With PBEsol+DMFT, we obtain for ordered Hf$_2$NiAs$_{0.75}$P$_{0.25}$ (space group No. 8) a largest screened d-shell local moment in the paramagnetic phase of 0.065 μ_B, a maximum instantaneous local moment of a d shell of 1.053 μ_B and a quasiparticle mass enhancement factor m*/m$_b$ of 1.080.

With r²SCAN, we obtain for Ga4NAs2P (space group R3m) a lattice parameter a of 3.788 Å, a lattice parameter c of 37.11 Å, a ρ$_{calc}$ of 5.118 g cm⁻³, an average distance from each atom to its closest neighbor of 2.244 Å, a shortest As–X distance (X in the first shell) of 2.372 Å and a maximum distance from As to its first-shell neighbors of 2.444 Å.

With r²SCAN, we obtain for AgSbF6 (space group Fm-3m) a conduction-band effective mass of 0.59 m₀.

Calculations on RhNiCu$_2$Al$_4$ (space group No. 44) with r²SCAN yield a calculated band gap E$_g$ of 0.00 eV.

With PET-OMat-S (machine-learned potential), we obtain for Sc$_4$MnRu (space group No. 59) a ΔH$_f$ of -0.16 eV atom⁻¹.

Calculations on Pb2FeNbO6 (space group Fm-3m) (on the lattice of Pb2AlNbO6) with MS0 yield a density of electronic states g(E) within roughly 0.2 eV on either side of the Fermi level of 0.405 states/eV per atom, a spin polarisation near the Fermi level of -100 % and a max. atomic spin moment m$_s$ of 0.839 μ_B. As measured, unstrained PbFe0.5Nb0.5O3 (alloy, rhombohedral perovskite, R3) has an ordered moment of 0.8 μB (polycrystal, for Fe, 77 K, neutron diffraction).

Calculations on CoGaGe (space group No. 129) (+2.4% biaxial strain parallel to (001), zero out-of-plane strain) with PBEsol yield an average distance from each atom to its closest neighbor of 2.478 Å, a shortest Ge–X distance (X in the first shell) of 2.461 Å and a maximum distance from Ge to its first-shell neighbors of 2.943 Å.

With r²SCAN, we obtain for RhCo$_4$Ga$_5$ (space group No. 123) (uniaxially strained by +1% along [001], zero transverse strain) (remark: doubtful) a ΔE vs. the undeformed cell of 0.809 meV atom⁻¹ and a stress along the uniaxial loading direction (positive for tension) of 2.162 GPa.

With HSE06+D3(BJ), we obtain for nickel disulphide (space group No. 186) a B$_0$ of 66 GPa. As measured, NiS2 (vaesite, Pa-3) has a bulk modulus of 109 GPa (isothermal, linear P-V fit to 4 GPa, static compression).

Calculations on SrPdSb$_3$ (space group No. 107) with HSE06 yield a density of electronic states g(E) within roughly 0.2 eV on either side of the Fermi level of 0.326 states/eV per atom.

With PBEsol, we obtain for Ca2PtRhSi2 (space group P21/m) a density of electronic states g(E) within roughly 0.4 eV on either side of the Fermi level of 0.524 states/eV per atom.

Calculations on SrIr$_2$B$_2$ (space group No. 70) (+3% equibiaxial strain in (001)) with PBEsol yield a volume per atom of 15.5 Å³ per atom. Experimentally, unstrained SrIr2B2 (Fddd) has a volume of 15.19 Å³/atom (diffraction).

With PBEsol, we obtain for Lu8O8H7F (space group R3m) (at 20 GPa) a calculated direct gap E$_g$,dir of 2.783 eV.

With rigid-ion Morse (force field), we obtain for MnAl2GeO6 (space group R3) a modulus of rigidity (Hill average) of 99.35 GPa, a VRH-averaged elastic modulus E of 257.5 GPa, an elastic constant C$_{11}$ of 384.0 GPa, an elastic constant C$_{12}$ of 159.5 GPa, an elastic constant C$_{13}$ of 107.2 GPa and an elastic constant C$_{33}$ of 379.0 GPa.

Calculations on Ge$_3$Cl$_8$ (space group No. 219) with HSE06+D3(BJ) (remark: doubtful) yield an orientationally averaged effective hole mass (harmonic average) of 5.085 m₀.

With r²SCAN, we obtain for CoCu$_7$ (space group No. 225) (remark: not the ground state; doubtful) a ΔH$_f$ of 0.07 eV atom⁻¹.